First-principles data

Formula & Space group & System & Functional & Remark & Result & observed \\
\hline
SnGe4STe4 & R3m & (11-20) surface, 4.2 Å film & WC & - & surface energy 0.29 J/m2 & - \\
Bi2Te3-type indium sesquitelluride & - & freestanding sheet, 1L nanosheet & r2SCAN+D3(BJ) & doubtful: it includes the strain energy of another functional's geometry & energy of formation -0.30 eV/atom & - \\
wurtzite cadmium(II) telluride & #186 & - & bond-order (force field) & - & volume 34.1 Å³/atom & CdTe (F-43m): volume 34.01 Å³/atom (diffraction) \\
Hf$_{2}$Te$_{3}$S$_{3}$ & - & I replacing S (next to 2 Hf and 1 Te) in a sheet, 1 out of 12 & GGA-PBE & - & lattice constant a 3.750 Å; lattice constant b 5.757 Å; height between the outermost atoms 7.114 Å; mean distance from the doped site to its 3 nearest neighbours 3.103 Å; change in area per atom 5.189 % & - \\